Calculated properties

According to GGA-PBEsol, Zr4PdP (space group P4/mcc) has an ωln of 14.5 meV, a defect-free London length λL of 85 nm, an intrinsic coherence length ξ0 of 174 nm, a spread of SC gap Δ(k) over the FS of 34 % and a λ⟨ω²⟩ of 154 meV². According to r²SCAN, Nb2Pt (space group Cmmm) has a transport spin polarization (negative if minority spins dominate) of 0.0 %, a smallest principal plasma frequency of 2.03 eV, a highest Drude plasma frequency along any direction of 4.36 eV, a resistivity × mean free path (ρλ) of 15.9 10⁻¹⁶ Ω m², a resistivity × electron MFP, best axis of 10.0 10⁻¹⁶ Ω m² and a (ρλ)_max (worst axis) of 33.7 10⁻¹⁶ Ω m². According to r²SCAN, Pd3In7 (space group Im-3m) has a solar absorptivity of a planar surface of 32 %, a plasmonic figure of merit −ε′/ε″ at 633 nm of 0.39, a reflectivity at 633 nm of 68 %, a light transmittance τv of a layer of thickness 10 nm under daylight illumination of 15 %, a polarization-dependent reflectance difference (633 nm) of 0 points and a principal plasma energy ratio ħω_p,mid/ħω_p,max of 1. At the HSE level, TlTaOI₄ (space group No. 5) shows a computed Eg^dir of 1.63 eV. At the r2SCAN, of the electrons alone, at long wavelengths level, CsLuCdTe₃ (space group No. 63) shows a n of 2.432 and a refractive index anisotropy (Δn) of 0.439. At the r²SCAN level, Na3CdTcO6 (space group C2) shows a computed Kane energy parameter of the lowest vertical band-to-band transition of 0.20 eV. According to r2SCAN+U, olivine lithium cobalt(II) phosphate has a computed VBM–CBM gap of 3.39 eV. Experiment gives it an optical gap of 4.6 eV (powder, main absorption edge in diffuse reflectance). According to r²SCAN, KTl₂Bi (space group No. 225) has a solar absorptivity of a planar surface of 46 %, a plasmonic figure of merit −ε′/ε″ at 300 nm of 1.49, a reflectivity at 300 nm of 69 %, a light transmittance τv of a layer of thickness 10 nm under daylight illumination of 15 %, a polarization-dependent reflectance difference (300 nm) of 0 points and a principal plasma energy ratio ħω_p,mid/ħω_p,max of 1. At the HSE06+D3 level, Cu₃Sn₄Te₂I₇ (space group No. 156) shows a computed VBM–CBM gap of 0.79 eV. According to r2SCAN+rVV10, KLiBe₂F₆ (space group No. 134) has a D_calc of 1.53 g/cc, an energy relative to competing phases of 76 meV/atom and a cohesive energy (E_coh) of 4.90 eV/atom. According to r²SCAN, Cu₃Zr₅Te₁₂ (space group No. 164) has a transport spin polarization (negative if minority spins dominate) of 0.0 %, a smallest principal plasma frequency of 0.08 eV, a highest Drude plasma frequency along any direction of 2.01 eV, a resistivity × mean free path (ρλ) of 74.6 10⁻¹⁶ Ω m², a resistivity × electron MFP, best axis of 49.8 10⁻¹⁶ Ω m² and an rms electron velocity at the Fermi level of 3.56 10⁵ m/s. At the r²SCAN level, YScRu₄B₄ (space group No. 22) shows a computed VBM–CBM gap of 0.00 eV. At the HSE level, calcium dihydride (CaH₂) (space group No. 225) shows a computed VBM–CBM gap of 1.08 eV. According to anisotropic Eliashberg theory in PBEsol, Pt₇Ag (space group No. 225) has an anisotropic Eliashberg Tc of 0.3 K. At the r2SCAN, for one domain at 0 K level, SrZn₂O₃ (space group No. 36) shows an absolute c-axis piezoelectric strain coefficient d33 of 16.4 pC/N. At the r2SCAN+D4 level, NbOF₂ (space group No. 5) shows a cell volume per atom of 13.1 Å³ per atom. According to r2SCAN+rVV10, Na4PbSb2 (space group R-3m) has a cell volume per atom of 28.4 Å³ per atom. According to HSE, Sr₂SnSiO₆ (space group No. 225) has a computed Eg^dir of 3.77 eV, a D_calc of 6.12 g/cc and an energy relative to competing phases of 152 meV/atom. At the HSE level, double perovskite Cs2AgInF6 (space group Fm-3m) shows a computed VBM–CBM gap of 4.14 eV. According to r²SCAN, Mg₃Pt₃Ge₂Sb (space group No. 44) has an E_form of -0.66 eV/atom. At the r2SCAN+rVV10 level, BeV₂O₆ (space group No. 15) shows a computed Eg^dir of 3.18 eV. At the r²SCAN level, AgMgCl₃ (space group No. 63) shows a magnetic moment per atom of 0.00 μ_B/atom. According to DD-r2SCANH, LiC2O2 (space group I-4) has a computed VBM–CBM gap of 5.21 eV. According to r2SCAN, of the electrons alone, at long wavelengths, PbDy₂Si₂S₈ (space group No. 15) has a n of 2.459 and a refractive index anisotropy (Δn) of 0.099.